First-principles data

GGA-PBEsol gives Ti at the Zr position (TiZr) (site 1 of 3) in trigonal ordered Hf0.25Zr0.75N [P-3m1] (16.7% Ti) a near-Fermi-level density of states (DOS, window half-width ≈ 0.4 eV) of 0.274 states/eV per atom.
GGA-PBE predicts that the (100) surface of HfZrO4 [P21] (15.3 Å film) has an average nearest-neighbor distance of 2.057 Å, a film thickness t from the outermost nuclear positions of 14.47 Å and a shortest interatomic distance of 1.952 Å.
BLYP gives the (010) facet of monoclinic Bi3S2SbTe4 [Cm] (4.2 Å film) an IP of 4.28 eV.
r²SCAN predicts that the (010) surface of ZrTiO4 [P21/m] (3.8 Å film) has a surface formation energy of 0.51 J/m^2.
GGA-PBEsol gives the (100) facet of orthorhombic NiPdSi2 [Pmn21] (8.5 Å film) an average nearest-neighbor distance of 2.295 Å, a film thickness t from the outermost nuclear positions of 6.721 Å and a shortest interatomic distance of 2.211 Å.
HSE06@PBE predicts that α-Al2O3 has a calculated widest band gap in the vicinity of the Fermi level of 7.688 eV and a calculated energy gap between occupied and unoccupied states of 7.688 eV. Experimentally, it has a band gap of 8.8 eV (α, 300 K).
GGA-PBEsol predicts that Sb at the Si position (SbSi) (site 2 of 6) in rhombohedral ordered Sn0.2Ge0.2Si0.6 [R3m] (1 in 18) (remark: doubtful: it relaxed to a cell whose proportions differ from the given one's by over 8%) has a substitutional energy of 0.66 eV.
SevenNet-0 (machine-learned potential) gives monoclinic Hf6O16SiSn [C2/m] a volume per atom of 12.1 Å³/atom.
LDA gives the (111) facet of cubic Cl6Cs2Ge [Fm-3m] (17.1 Å film) a calculated minimum vertical band gap of 1.987 eV.
HSE06+D3(BJ) gives the (001) facet of B1 CsI (11.7 Å film) an E_vac − E_CBM of 1.30 eV. When CsI (Pm-3m) is measured, the electron affinity is 0.1 eV.
GGA-PBEsol gives the (001) facet of orthorhombic RhRu3 [Cmcm] (4.3 Å film) a work function φ of 5.25 eV.
GGA-PBE predicts that triclinic Ge3N4O2Si [P1] has a mass per unit volume of 4.048 g/cm3, an average nearest-neighbor distance of 1.748 Å, a cell parameter a of 5.425 Å, a b-axis length of 5.443 Å, a c-axis lattice parameter of 5.744 Å and an average bond length from Ge to its 4 closest atoms of 1.830 Å.
vdW-DF-C09 predicts that a neutral S-on-W antisite (SW) in trigonal MoSSe3W [P3m1] (24-atom cell) (remark: doubtful) has a net spin magnetisation per cell of 0.000 μ_B.
r²SCAN predicts that monoclinic Br3N3PdTa2 [Cm] has a calculated widest band gap in the vicinity of the Fermi level of 0.757 eV and a calculated energy gap between occupied and unoccupied states of 0.757 eV.
MS2 gives the (110) facet of HP3-S2Si (11.4 Å film) an IP of 6.96 eV.
GGA-PBE gives the (10-10) facet of wurtzite CdTe [P63mc] (16.2 Å film) a calculated bandgap of 1.05 eV. Experiment gives CdTe (wurtzite, P63mc) a band gap of 1.53 eV (nanostructure, micro-photoluminescence).
GGA-PBE gives Sb at the Te position (SbTe) (site 1 of 2) in triclinic Cd3SSeTe [P1] (1 in 4) (remark: doubtful: the moment doesn't fit the electron count, so bands are partly filled on this k-mesh) a net spin magnetisation per cell of 0.667 μ_B and a maximum atom-resolved spin moment of 0.148 μ_B.
GGA-PBEsol gives the (100) surface of PtNiGe2 [Pmn21] (7.2 Å film) a work function φ of 4.75 eV.
GGA-PBEsol gives As at the S position (AsS) (site 4 of 5) in trigonal S5SeZn6 [P3m1] (1 in 15) a cell parameter a of 3.821 Å, a c-axis lattice parameter of 18.89 Å, an average distance from the dopant site to its 4 nearest neighbors of 2.383 Å and a change in average atomic volume of 0.902 %.
GGA-PBEsol predicts that W3Re [R-3m] has a near-Fermi-level density of states (DOS, window half-width ≈ 0.2 eV) of 0.706 states/eV per atom and a mean Fermi velocity ⟨v_F⟩ of 6.529 10⁵ m/s.
r2SCAN+D4 gives the (100) surface of cotunnite-type CaH2 [Pnma] (11.8 Å film) an E_vac − E_CBM of 2.03 eV.
GGA-PBEsol gives triclinic Al4As3Ga2P2Sb [P1] a hole effective mass (harmonic mean over directions) of 0.217 mₑ and an alloy formation enthalpy from the Cm parent compounds GaAl2PAs2 and GaAl2PSb2 of 7.023 meV per atom.
PET-OMat-S (machine-learned potential) predicts that the (110) surface of NaCr2S4 [P2/m] (14.9 Å film) has a surface formation energy of 0.36 J/m^2.
MACE-MPA-0 (machine-learned potential) predicts that hexagonal ordered Na1.5Li1.5Bi [P-6m2] has a stiffness matrix element C44 of 8.55 GPa.